First-principles data

BaPbF2Br2 (P4mm, No. 99)
functional: MS1
computed lowest direct band-gap energy E_dir: 3.701 eV

Ga2Hf2O7 (C2/m)
functional: GW (G0W0 from r²SCAN)
computed lowest direct band-gap energy E_dir: 4.582 eV

FrCs3Br4 (Cmmm, No. 65)
functional: B1WC
computed lowest direct band-gap energy E_dir: 5.443 eV

InGaAsP (P-4m2, No. 115), +1.5% axial strain along [001] at fixed cross-section
functional: LDA
remark: doubtful: the gap is so narrow that the bands may be crossed or inverted
computed lowest direct band-gap energy E_dir: 0.034 eV

Ga3Al2PAs4 (R3m, No. 160), -0.8% [11-20] uniaxial strain
functional: HSE06
computed lowest direct band-gap energy E_dir: 1.930 eV
strain energy Es: 0.566 meV/atom
axial stress under uniaxial loading (tensile positive): -1.012 GPa

CdZn4S3Te2 (R3m), at 2 GPa
functional: HSE12s
computed lowest direct band-gap energy E_dir: 1.373 eV

Sr2PtO4 (Cmmm, No. 65), same cell size and shape as Ca2PtO4
functional: DD-r²SCANH
computed lowest direct band-gap energy E_dir: 3.702 eV

CO2 (carbon dioxide) (C2, No. 5), biaxially strained by -1% in the (001) plane
functional: optB88-vdW
computed lowest direct band-gap energy E_dir: 7.512 eV

InAl2GaP2Sb2 (Pm, No. 6), same cell size and shape as InAl2GaAs2Sb2
functional: HSE06
computed lowest direct band-gap energy E_dir: 0.693 eV

BaSF (C2/m)
functional: HSE06
computed lowest direct band-gap energy E_dir: 3.690 eV
measured: band gap 2.7 eV (optical reflectance)

half-Heusler ZrRhSb, biaxially strained by +0.5% in the (110) plane
functional: SCAN+rVV10
computed lowest direct band-gap energy E_dir: 2.212 eV

Li2LaLuTe4 (P2/m, No. 10)
functional: HISS
computed lowest direct band-gap energy E_dir: 1.918 eV